Calculated properties

HSE12 gives FeKFCl₂ (P4/mmm, No. 123) a calculated energy gap between occupied and unoccupied states of 5.076 eV and a max. atomic spin moment ms of 3.682 μ_B.

hybrid DFT (HSE06) gives a scandium-on-hafnium substitution in NiTiHfSi₂ (I4̄m2, No. 119) (1 in every 5 substituted) a calculated energy gap between occupied and unoccupied states of 0.000 eV.

DFT (r2SCAN) predicts that Co substituting for Ti in TiO2-II (Pbcn) (25% Co) has a calculated energy gap between occupied and unoccupied states of 0.031 eV and a calculated largest spacing between adjacent energy levels near the Fermi level of 0.229 eV. As measured, TiO2 (Pbcn) has a band gap of 3.18 eV (powder, nanostructure, valence-loss EELS and UV-VIS diffuse reflectance).

hybrid DFT (HSE06) gives neutral tin on the selenium site (next to 6 Sn) in Sn₃CdSe₄ (R3̄m, No. 166) (32 atoms/cell) a calculated energy gap between occupied and unoccupied states of 0.000 eV.

r²SCAN+rVV10 predicts that a neutral P-on-As antisite in In3PAsSb (P-4m2) (24-atom cell) has a calculated energy gap between occupied and unoccupied states of 0.117 eV.

hybrid DFT (HSE06) predicts that a silicon-on-oxygen substitution in zircon-type gadolinium vanadate (12.5% Si-doped) has a calculated energy gap between occupied and unoccupied states of 1.632 eV, a total spin magnetic moment of the cell of 16 μ_B and a max. atomic spin moment ms of 6.940 μ_B.

DFT (PBEsol) gives Ge₈SSe₆Te (P1, No. 1) a calculated energy gap between occupied and unoccupied states of 0.115 eV.

HSE06+D3(BJ) gives a nitrogen-on-oxygen substitution (site 4 of 6) in VO₃ (C2/m, No. 12) (1 in every 24 substituted) a calculated energy gap between occupied and unoccupied states of 0.853 eV, a total spin magnetic moment of the cell of 5 μ_B and a max. atomic spin moment ms of 0.655 μ_B.

DD-RSH-CAM gives a carbon-on-oxygen substitution (next to 3 Al) in calcium titanate-type magnesium aluminum oxide (6.25% C-doped) a calculated energy gap between occupied and unoccupied states of 3.872 eV, a total spin magnetic moment of the cell of 2 μ_B and a max. atomic spin moment ms of 1.083 μ_B.

DFT-LDA predicts that a neutral Pt vacancy (site 2 of 3) in Pt2AgSe4 (P2/m) (28-atom cell) has a calculated energy gap between occupied and unoccupied states of 0.000 eV.

HISS predicts that a nitrogen-on-arsenic substitution (site 3 of 6) in GaBAs₂ (P3m1, No. 156) (1 in every 24 substituted) has a calculated energy gap between occupied and unoccupied states of 0.767 eV.

vdW-DF3-opt2 gives a neutral scandium-site vacancy (site 2 of 2) in Sc₇YN₈ (Fm3̄m, No. 225) (32 atoms/cell) a calculated energy gap between occupied and unoccupied states of 0.000 eV.

hybrid DFT (HSE06) gives Bi₂Sb₂Te₃ (R3̄m, No. 166) a calculated energy gap between occupied and unoccupied states of 0.041 eV.

optB86b-vdW gives a tin-on-antimony substitution (site 2 of 2) in Mg₂NaCsSb₂ (P4mm, No. 99) (1 in every 8 substituted) a calculated energy gap between occupied and unoccupied states of 0.000 eV.

DFT-LDA predicts that a magnesium-on-aluminum substitution in trititanium aluminide (Ti₃Al) (P6₃/mmc, No. 194) (1 in every 6 substituted) has a calculated energy gap between occupied and unoccupied states of 0.000 eV.

GW (G0W0@HSE06) gives an antimony-on-zinc substitution in ZnRb₃H₅ (I4/mcm, No. 140) (1 in every 4 substituted) a calculated energy gap between occupied and unoccupied states of 2.639 eV.